Computed values

Crystal  Symmetry  Case  Functional  Calculated band gap [eV]  measured
Pt2Ag3  I4/mmm  (101) surface, 8.3 Å film  HSE12  0.00  -
Ca2MnO4  -  (010) film, about 14 Å thick (on the ordered crystal's own axes)  LDA  0.96  -
rhombohedral Bi2PoSe2  R3m  freestanding sheet, thickness 1 layer  HSE06+D3(BJ)  1.22  -
triclinic CsHS2O7(0 0 1) surface  P-1  8.6 Å thick film  r2SCAN  6.10  -
Ba2Ir2S3O  Pm  -  LAK  0.00  -
Sr2MgBiP  Cmc21  -  DD-r2SCANH  1.22  -
orthorhombic ordered AlP0.5As0.5(1 0 0) surface  Pmn21  9.8 Å thick film  HSE06  2.44  -
orthorhombic BaCo2Ga5(0 1 0) surface  Immm  17.2 Å thick film  PBEsol  0.00  -
trigonal RbCdInBr6  P312  -  DD-RSH-CAM  5.39  -
Co2PtNi2  -  (001) film, about 8 Å thick ({110} on the underlying tetragonal axes), with Pd for the outermost Co  PBEsol+DMFT  0.00  -
tetragonal Zr6In4AlGa  I4/mmm  -  HSE06  0.00  -
monoclinic Ba6PtS5(0 1 0) surface  C2/m  13.4 Å thick film  r2SCAN+rVV10  2.17  -
monoclinic YInSe3  Cm  -  LDA  0.43  -
rhombohedral Pt2NiAg(11-20) surface  R-3m  8.2 Å thick film  HSE06  0.00  -
AgSnMnTe3  P21/m  (010) surface, 8.1 Å film  HISS  0.00  -
hexagonal VMoSi(10-10) surface  P-62m  11.5 Å thick film  r2SCAN  0.00  -
trigonal MgZn2N2(10-11) surface  P-3m1  10.2 Å thick film  r2SCAN+D3(BJ)  0.61  -
Zr2Co2Al  Immm  (100) surface, 4.0 Å film  HSE12s  0.00  -
monoclinic YWN3(0 1 0) surface  C2/m  3.6 Å thick film  HSE06  1.83  -
BaZnTiSe4  -  slab cut parallel to the (100) plane, slab thickness of about 12 Å, indexed in the ordered cell, Se atoms nearest the surface replaced with S  HISS  3.10  -
Ba4SbBr5  C2/m  (110) surface, 9.5 Å film  HSE06  2.21  -
rhombohedral CoPt3(11-20) surface  R-3m  6.8 Å thick film  HSE06  0.00  -
monoclinic ordered Si0.875Ge0.125  Cm  -  TM  0.36  -
hexagonal Au3Ag2In(11-20) surface  P-6m2  7.4 Å thick film  HSE06  0.00  -
Mg2ZnNiO4  Pm  -  HISS  3.35  -
hexagonal ordered Sn0.5Ge0.5  P63mc  -  HSE06  0.00  -
triclinic NbReS4  P-1  freestanding sheet, 2-layer  LDA  0.00  NbReS4 (alloy, P-6m2): optical gap = 1.03 eV (1 layer, FTIR absorption onset)
tetragonal ZrTiSn(0 0 1) surface  I4/mmm  7.8 Å thick film  PBEsol  0.00  -
monoclinic ZrO2 (zirconia)  C2/m  (1 1 0) face, 9.0 Å thick film  LDA  4.10  ZrO2 (phase not stated): band gap = 5.8 eV (gate oxide)
cubic MgPd2Ga(1 1 0) surface  Fm-3m  8.7 Å thick film  r2SCAN-L  0.00  -
monoclinic Ba8Pt3Pd2(1 1 0) surface  C2/m  7.6 Å thick film  HISS  0.00  -
rhombohedral Mg4PtSi2  R-3m  -  r2SCAN+SOC  0.00  -